{"compound": "Ag2 Cd1 Ge1 Se3 Te1", "space_group": "Cm, No. 8", "system": "+1.6% equibiaxial strain in (010)", "method": "r2SCAN", "average volume per atom [Å3/atom]": 28.2}
{"compound": "Ag1 Cu1 P1", "space_group": "F-43m, No. 216", "method": "r2SCAN-L", "average volume per atom [Å3/atom]": 16.4}
{"compound": "Al3 Rh2 Ti1", "space_group": "P4/mmm, No. 123", "method": "OFR2", "average volume per atom [Å3/atom]": 14.1}
{"compound": "Al2 B3 N5", "space_group": "I-4m2, No. 119", "system": "at 5 GPa", "method": "PBEsol", "average volume per atom [Å3/atom]": 7.4}
{"compound": "Al1 Mo1 Ni1 W1", "space_group": "F-43m, No. 216", "method": "EAM (force field)", "average volume per atom [Å3/atom]": 15.4}
{"compound": "Al1 Ge2 Sb1", "space_group": "I-42d, No. 122", "system": "-0.8% equibiaxial strain in (001)", "method": "MS1", "average volume per atom [Å3/atom]": 26.3}
{"compound": "Al1 La1 Pt1", "space_group": "P4/nmm, No. 129", "method": "r2SCAN+SOC", "average volume per atom [Å3/atom]": 22.1}
{"compound": "Ni2AuCu3", "space_group": "P4/mmm", "method": "optB88-vdW", "average volume per atom [Å3/atom]": 12.5}
{"compound": "Bi1 La1 Rb2 S2 Te2", "space_group": "P2/m, No. 10", "method": "HSE06", "average volume per atom [Å3/atom]": 35.5}
{"compound": "beta-Y2NCl3", "method": "r2SCAN", "average volume per atom [Å3/atom]": 23.0, "observed": "volume 21.86 Å³/atom (diffraction)"}
{"compound": "Co4 Cr3 Ge2", "space_group": "P-3m1, No. 164", "method": "HSE06", "remark": "doubtful: the cell isn't fully relaxed", "average volume per atom [Å3/atom]": 11.7}
{"compound": "Au1 Cd3 Rh2 Zn6", "space_group": "I4mm, No. 107", "method": "PET-OMat-S (machine-learned potential)", "average volume per atom [Å3/atom]": 16.5}
{"compound": "Y2ZnIn", "space_group": "I4/mmm", "method": "r2SCAN", "average volume per atom [Å3/atom]": 24.7}
{"compound": "Ti2 W1 Zr1", "space_group": "Fm-3m, No. 225", "method": "MS0", "average volume per atom [Å3/atom]": 17.5}
{"compound": "Be3 Cd1 Se6 Zn2", "space_group": "P3m1, No. 156", "method": "PET-OMat-S (machine-learned potential)", "average volume per atom [Å3/atom]": 21.4}
{"compound": "B2 Ge1 Mg1 N4", "space_group": "I-42m, No. 121", "system": "+2.4% uniaxial deformation along [100]", "method": "PBEsol", "average volume per atom [Å3/atom]": 8.5}
{"compound": "Al2 Ni1 Rh1", "space_group": "P4/mmm, No. 123", "method": "optB86b-vdW", "average volume per atom [Å3/atom]": 12.7}
{"compound": "Zn4SnSiO8", "space_group": "I-4", "method": "HSE06", "average volume per atom [Å3/atom]": 12.5}
{"compound": "O3 S1", "space_group": "P2_1/c, No. 14", "system": "+1% equibiaxial strain in (010)", "method": "PET-OMAD-S+D3(BJ) (machine-learned potential)", "average volume per atom [Å3/atom]": 13.6, "observed": "unstrained O3 S1 (P21/c): volume 13.78 Å³/atom (diffraction)"}
{"compound": "ScPt2Zn", "space_group": "I4/mmm", "system": "-1.5% uniaxial strain along [100]", "method": "r2SCAN", "average volume per atom [Å3/atom]": 15.6}
{"compound": "N1 P1 Sc2", "space_group": "P4/mmm, No. 123", "system": "at 3 GPa", "method": "HSE06", "average volume per atom [Å3/atom]": 14.8}
{"compound": "AuBiO2", "space_group": "P21/m", "method": "PBEsol", "average volume per atom [Å3/atom]": 17.1}
{"compound": "Au4CaSb2", "space_group": "R-3m", "method": "r2SCAN", "average volume per atom [Å3/atom]": 22.7}
{"compound": "Ag1 B1 Hg2 S2 Se2", "space_group": "Pmn2_1, No. 31", "method": "HSE06", "average volume per atom [Å3/atom]": 22.4}
{"compound": "MgCu2SiS4", "space_group": "Pmn21", "system": "-3.6% biaxial strain in the (010) plane", "method": "LDA", "average volume per atom [Å3/atom]": 17.3, "observed": "unstrained MgCu2SiS4 (Pmn21): volume 18.83 Å³/atom (293 K, diffraction)"}
{"compound": "F", "space_group": "C2/m, No. 12", "system": "at 1.5 GPa", "method": "r2SCAN+D3(BJ)", "remark": "doubtful", "average volume per atom [Å3/atom]": 12.5}
{"compound": "Sr2MgSe3", "space_group": "P-3m1", "method": "PET-OMat-S (machine-learned potential)", "average volume per atom [Å3/atom]": 27.6}
{"compound": "Li3Tl", "space_group": "Fm-3m", "system": "at 3 GPa", "method": "HSEsol", "average volume per atom [Å3/atom]": 16.3, "observed": "Li3Tl (Fm-3m) at ambient pressure: volume 18.55 Å³/atom (diffraction)"}
{"compound": "N2 Sc1 Y1", "space_group": "P4/nmm, No. 129", "method": "r2SCAN", "average volume per atom [Å3/atom]": 13.2}
{"compound": "Ga2 Ge1 In1", "space_group": "R-3m, No. 166", "method": "PBEsol", "average volume per atom [Å3/atom]": 20.1}
{"compound": "Ga1 Ge1 La2 Zn2", "space_group": "P-6m2, No. 187", "method": "PET-OMat-S (machine-learned potential)", "average volume per atom [Å3/atom]": 23.8}
{"compound": "O3 Y2", "space_group": "P6_3/mmc, No. 194", "method": "MACE-MPA-0 (machine-learned potential)", "average volume per atom [Å3/atom]": 15.7, "observed": "O3 Y2 (Ia-3): volume 14.87 Å³/atom (diffraction)"}